Computed values

We ran DFT-PBEsol on rhombohedral Sn$_{2}$SSe (#166) and found that its a-axis length is 4.136 Å, its lattice constant c is 40.46 Å, its crystallographic density D$_{x}$ is 5.793 g cm⁻³ and its avg. NN distance r$_{NN}$ is 2.913 Å.

When hexagonal Al$_{2}$BN$_{3}$ (#186) is calculated with DFT-r2SCAN, the a-axis length is 2.949 Å, the lattice constant c is 14.29 Å, the crystallographic density D$_{x}$ is 3.294 g cm⁻³, the avg. NN distance r$_{NN}$ is 1.719 Å, the min. N–1NN distance is 1.516 Å and the maximum distance from N to its first-shell neighbors is 1.890 Å.

We ran DFT-PBEsol on orthorhombic Au$_{7}$Ag (#47) (+1.5% uniaxial strain along [001]) and found that its a-axis length is 2.871 Å, its b-axis length is 5.752 Å, its lattice constant c is 8.215 Å, its crystallographic density D$_{x}$ is 18.20 g cm⁻³, its avg. NN distance r$_{NN}$ is 2.869 Å and its min. Ag–1NN distance is 2.871 Å.

We ran DFT-PBE on orthorhombic Ba$_{3}$HfTi$_{2}$O$_{9}$ (#65) and found that its a-axis length is 5.774 Å, its b-axis length is 17.32 Å, its lattice constant c is 4.108 Å, its crystallographic density D$_{x}$ is 6.711 g cm⁻³, its avg. NN distance r$_{NN}$ is 2.178 Å and its min. Hf–1NN distance is 2.054 Å.

We ran rev-vdW-DF2 on hexagonal WPF (#187) and found that its a-axis length is 2.829 Å, its lattice constant c is 12.96 Å, its crystallographic density D$_{x}$ is 8.643 g cm⁻³ and its avg. NN distance r$_{NN}$ is 2.417 Å.

We ran PBE+D3(BJ) on trigonal VW$_{2}$NbS$_{8}$ (#156) (+1.5% biaxial strain in the (0001) plane) and found that its a-axis length is 3.235 Å, its lattice constant c is 23.74 Å, its crystallographic density D$_{x}$ is 5.929 g cm⁻³, its avg. NN distance r$_{NN}$ is 2.417 Å, its min. V–1NN distance is 2.367 Å and its maximum distance from V to its first-shell neighbors is 2.372 Å.

When rhombohedral zinc germanium nitride (ZnGeN$_{2}$) (#160) is calculated with DFT (LDA), the a-axis length is 3.155 Å, the lattice constant c is 15.59 Å, the crystallographic density D$_{x}$ is 6.155 g cm⁻³ and the avg. NN distance r$_{NN}$ is 1.858 Å.

When Co4Al3Si (R3) (+0.8% biaxial strain in the (0001) plane) is calculated with DFT-PBE, the a-axis length is 6.557 Å, the lattice constant c is 7.743 Å, the crystallographic density D$_{x}$ is 5.958 g cm⁻³, the avg. NN distance r$_{NN}$ is 2.348 Å, the min. Al–1NN distance is 2.397 Å and the maximum distance from Al to its first-shell neighbors is 2.868 Å.

When TiIrCo2Si4 (Pm) is calculated with DFT-PBEsol, the a-axis length is 5.128 Å, the b-axis length is 3.686 Å, the lattice constant c is 5.692 Å, the crystallographic density D$_{x}$ is 7.892 g cm⁻³, the avg. NN distance r$_{NN}$ is 2.402 Å and the angle β between the conventional lattice vectors a and c is 113.1 °.

We ran DFT-PBEsol on orthorhombic ZrTiGe$_{2}$ (#59) and found that its a-axis length is 3.784 Å, its b-axis length is 7.461 Å, its lattice constant c is 4.870 Å, its crystallographic density D$_{x}$ is 6.867 g cm⁻³ and its avg. NN distance r$_{NN}$ is 2.644 Å.

When a 2D slab of LiBiCl$_{4}$ is calculated with DFT-PBEsol, the a-axis length is 3.906 Å, the b-axis length is 6.643 Å, the avg. NN distance r$_{NN}$ is 2.632 Å and the separation of the outermost nuclei along the surface normal is 3.093 Å.

When orthorhombic AgSbPCl (#38) (at 3 GPa) is calculated with PBE+D3(BJ), the a-axis length is 3.930 Å, the b-axis length is 3.749 Å, the lattice constant c is 22.05 Å, the crystallographic density D$_{x}$ is 6.053 g cm⁻³, the avg. NN distance r$_{NN}$ is 2.586 Å and the min. Sb–1NN distance is 2.622 Å.

As measured, PtSb2 (Pa-3) has a = 6.43 Å (powder X-ray diffraction with silicon standard) and a density of 10.964 g/cm³ (300 K). We ran DFT-PBE on pyrite-type PtSb2 (Pa-3) and found that its a-axis length is 6.547 Å, its crystallographic density D$_{x}$ is 10.38 g cm⁻³ and its avg. NN distance r$_{NN}$ is 2.713 Å.

We ran DFT-PBEsol on orthorhombic CdZnF$_{4}$ (#65) and found that its a-axis length is 6.954 Å, its b-axis length is 7.005 Å, its lattice constant c is 3.301 Å, its crystallographic density D$_{x}$ is 5.242 g cm⁻³, its avg. NN distance r$_{NN}$ is 2.062 Å and its min. F–1NN distance is 1.993 Å.

In the lab, ZrFe2 (C15 Laves, Fd-3m) at ambient pressure shows a density of 7614 kg/m³ (polycrystal, theoretical density from lattice constant, XRD). When C14 ZrFe2 (P63/mmc) (at 4.5 GPa) is calculated with DFT-PBE, the a-axis length is 4.930 Å, the lattice constant c is 8.022 Å, the crystallographic density D$_{x}$ is 7.984 g cm⁻³, the avg. NN distance r$_{NN}$ is 2.593 Å and the mean distance between the Fe site and its first-shell neighbors is 2.645 Å.

We ran DFT-PBE on rhombohedral Mn$_{2}$Ni$_{4}$InSb (#166) and found that its a-axis length is 4.289 Å, its lattice constant c is 21.00 Å, its crystallographic density D$_{x}$ is 8.656 g cm⁻³, its avg. NN distance r$_{NN}$ is 2.593 Å, its min. Mn–1NN distance is 2.589 Å and its maximum distance from Mn to its first-shell neighbors is 3.069 Å.

We ran PBE+U on RbMnZrF7 (Cmcm) and found that its a-axis length is 6.753 Å, its b-axis length is 11.17 Å and its lattice constant c is 8.399 Å.

When orthorhombic NaMgVO$_{4}$ (#63) is calculated with PBE+U, the a-axis length is 5.706 Å, the b-axis length is 8.916 Å and the lattice constant c is 6.837 Å.

We ran PBE+D3(BJ) on monoclinic AuAlCl$_{4}$ (#12) (at 1 GPa) and found that its a-axis length is 11.32 Å, its b-axis length is 3.424 Å, its lattice constant c is 6.940 Å, its crystallographic density D$_{x}$ is 4.638 g cm⁻³, its avg. NN distance r$_{NN}$ is 2.387 Å and its min. Al–1NN distance is 2.305 Å.

When cubic LiCaAgAl (#216) (at 10 GPa) is calculated with DFT-PBEsol, the a-axis length is 6.421 Å, the crystallographic density D$_{x}$ is 4.563 g cm⁻³, the avg. NN distance r$_{NN}$ is 2.780 Å, the min. Li–1NN distance is 2.780 Å, the maximum distance from Li to its first-shell neighbors is 2.780 Å and the relative change in volume ΔV/V$_{0}$ is -14.19 %.

As measured, AgCl (Fm-3m) has a = 5.54 Å (sodium chloride structure, 298 K) and a density of 5.56 g/cm³ (face centered cubic). When rock-salt AgCl (Fm-3m) (started as rocksalt) is calculated with DFT-r2SCAN, the a-axis length is 5.545 Å, the crystallographic density D$_{x}$ is 5.583 g cm⁻³, the avg. NN distance r$_{NN}$ is 2.773 Å and the minimum distance from Ag to any other atom is 2.773 Å.

When unstrained W0.50Ta0.50Se2 (alloy, CdCl2 type, R-3m) is measured, the density is 8.999 g/cm³ (powder, X-ray density). When orthorhombic TaWSe$_{4}$ (#59) (+2% uniaxial strain along [001]) is calculated with PBE+D3(BJ), the a-axis length is 3.340 Å, the b-axis length is 12.63 Å, the lattice constant c is 5.927 Å, the crystallographic density D$_{x}$ is 9.044 g cm⁻³, the avg. NN distance r$_{NN}$ is 2.558 Å and the min. Se–1NN distance is 2.551 Å.

We ran DFT-PBEsol on TaNb3As2Bi2 (Pmm2) (+3% uniaxial strain along [001]) and found that its a-axis length is 3.546 Å, its b-axis length is 3.564 Å, its lattice constant c is 12.66 Å, its crystallographic density D$_{x}$ is 10.66 g cm⁻³, its avg. NN distance r$_{NN}$ is 2.696 Å and its min. Nb–1NN distance is 2.638 Å.

We ran DFT-PBE on orthorhombic HfMoWTiO$_{8}$ (#47) (-2% biaxial strain in the (100) plane) and found that its a-axis length is 3.100 Å, its b-axis length is 6.614 Å, its lattice constant c is 6.778 Å, its crystallographic density D$_{x}$ is 7.576 g cm⁻³, its avg. NN distance r$_{NN}$ is 2.015 Å and its min. Mo–1NN distance is 2.035 Å.